Calculated properties

barium calcium yttrium oxide BaCaY4O8 (F-43m) | BEEF-vdW | volume per atom 17.2 Å³/atom
Ir, +0.8% biaxial strain in the (111) plane | PET-OMAD-S (machine-learned potential) | volume per atom 14.2 Å³/atom [experiment: unstrained Ir (Fm-3m): volume 14.15 Å³/atom (diffraction)]
cesium strontium fluoride Cs2SrF4 (I4/mmm), +0.5% biaxial strain in the (001) plane | BLYP | volume per atom 26.0 Å³/atom
scandium nickel phosphide Sc2NiP (Amm2) | LDA | volume per atom 15.6 Å³/atom